Simulation summary

| Formula | Space group | Case | Functional | Remark | Result | experimental value |
|---|---|---|---|---|---|---|
| AuInSnO$_{4}$ | Pmc2$_{1}$ | - | SevenNet-l3i5 (machine-learned potential) | without LO-TO splitting | highest zone-center phonon frequency 592 cm⁻¹ | - |
| Au$_{4}$VO$_{4}$ | I-42m | +3% uniaxial strain along [001] | MACE-MPA-0 (machine-learned potential) | - | volume 16.2 Å³ per atom | - |
| Ge$_{4}$S$_{6}$TeSe | Pm | - | PBE+D3(BJ) | - | formation energy -0.26 eV per atom | - |
| Ge3Si3N8 | P-6 | - | mBJ | - | mean electron effective mass 0.39 electron masses | - |
| LaYLu2O6 | P4/mmm | - | DFT (PBEsol) | - | volume 14.5 Å³ per atom | - |
| InSe | - | sheet | SCAN | - | calculated band gap 1.94 eV | - |
| MgZnSe2 | Cm | -1.2% uniaxial strain along [001] | PET-OMat-S (machine-learned potential) | - | volume 25.2 Å³ per atom | - |
| Ga$_{4}$Al$_{2}$P$_{5}$As | Cm | -1% biaxial strain in the (001) plane | RPBE | - | calculated smallest direct gap 1.268 eV | - |
| B20 FeSi | - | - | HSE06 hybrid DFT | doubtful: the step to a band edge, which was taken from another method's bands, may not hold here | calculated smallest direct gap 1.452 eV | smallest direct gap = 0.08 eV (single crystal, 4.2 K, infrared reflectivity and THz spectroscopy) |
| InNaO | P4/mmm | +1.5% biaxial strain in the (001) plane | revTPSS | - | density of states within about 0.2 eV of the Fermi level 0.222 states/eV per atom; mean Fermi velocity 5.291 10⁵ m/s | - |
| CsSrBr3 | P1 | at 2 GPa | DFT (PBE) | - | longest distance from Sr to its first shell of neighbours 2.919 Å; change in volume -9.106 % | - |
| NaSb$_{3}$O$_{9}$ | P6/mmm | - | DFT (PBEsol) | - | formation energy -1.03 eV per atom | - |
| ZrNiSi2 | Pmn21 | +3% uniaxial strain along [001], other dimensions held | DFT (PBE) | - | mean distance to the nearest neighbour 2.468 Å; shortest distance from Ni to its first shell of neighbours 2.362 Å; longest distance from Ni to its first shell of neighbours 2.828 Å | - |
| HfS3 | P21/m | +1.5% biaxial strain in the (001) plane | r²SCAN+rVV10 | - | energy relative to the unstrained cell 4.318 meV/atom; mean in-plane stress, positive in tension 2.280 GPa | - |
| Tl2CO3 | C2/m | +1.5% biaxial strain in the (010) plane | mBJ | - | calculated band gap 3.56 eV | - |
| SiGe | Pmma | -3% biaxial strain in the (010) plane | Tersoff (force field) | without LO-TO splitting | highest zone-center phonon frequency 557 cm⁻¹ | Si0.5Ge0.5 (diamond-type random alloy, Fd-3m): highest zone-centre phonon = 490 cm⁻¹ (film, 300 K, Raman scattering) |